[DFT (PBEsol)] IrCo (R-3m), +1% biaxial strain in the (0001) plane: cell volume per atom = 12.6 Å^3/atom
[WC] hexagonal niobium nitride (NbN) (P63mc, No. 186) (remark: doubtful: it includes the strain energy of another functional's geometry): E − E(P63/mmc) = 434.1 meV/atom
[DFT (PBEsol)] Hf4ZrO10 (C2/m): computed minimum vertical band gap = 3.639 eV
[DFT (PBEsol)] InGa5N6 (P3m1), -1.5% biaxial strain in the (0001) plane: hole effective mass m_h* harmonically averaged over directions = 0.529 mₑ, ΔE vs. the undeformed cell = 6.646 meV/atom, ⟨σ_∥⟩ (tension positive) = -5.936 GPa
[DFT (PBEsol)] L12 NbRu3, at 10 GPa: cell volume per atom = 13.8 Å^3/atom
[WC] ordered TiTe1.5S0.5, freestanding sheet, strained -1.5% along both in-plane axes (remark: doubtful): vacuum work function = 4.99 eV
[DFT (PBE)] GaIn2BP4 (Pm), +3% shear strain between [010] and [001] (remark: doubtful: the gap is so narrow that the bands may be inverted): hole effective mass m_h* harmonically averaged over directions = 0.191 mₑ
[optB88-vdW] TiTaC (P3m1): near-Fermi-level density of states (DOS, window half-width ≈ 0.2 eV) = 0.953 states/eV per atom, Fermi-surface average of v_F = 2.721 10⁵ m/s
[HSE06 hybrid DFT] orthorhombic nickel sulfate (NiSO4) (Cmcm, No. 63): computed electronic band gap = 4.77 eV
[r2SCAN meta-GGA] orthorhombic O5TiW (Pmn21, No. 31), under biaxial strain of +2.4% in the (001) plane: ΔE vs. the undeformed cell = 11.20 meV/atom, ⟨σ_∥⟩ (tension positive) = 5.594 GPa
[PET-OMat-S (machine-learned potential)] HfZr3Nb2N6 (P3m1): G_H = 121.8 GPa, isotropic Young's modulus in the Voigt–Reuss–Hill (VRH) scheme = 314.6 GPa, second-order elastic constant C11 = 404.4 GPa, second-order elastic constant C12 = 159.5 GPa, second-order elastic constant C13 = 195.4 GPa, second-order elastic constant C33 = 357.2 GPa
[PET-MAD-S 1.6 (machine-learned potential)] rhombohedral trinickel diselenide: cell volume per atom = 14.9 Å^3/atom; vs measured: volume 15.22 Å³/atom (diffraction)
[EAM (force field)] orthorhombic Co2Ni2PdPt3 (Pmm2, No. 25): cell volume per atom = 12.8 Å^3/atom
[HSEsol] monoclinic BGaN4Sc2 (Pm, No. 6), in the GaAl2BN4 lattice: computed electronic band gap = 3.50 eV
[DFT (PBEsol)] hexagonal Si3Ti3V2 (P63/mcm, No. 193): near-Fermi-level density of states (DOS, window half-width ≈ 0.4 eV) = 0.681 states/eV per atom
[PBE+U] orthorhombic B2EuHoRe (Pnma, No. 62): E_form = 0.09 eV/atom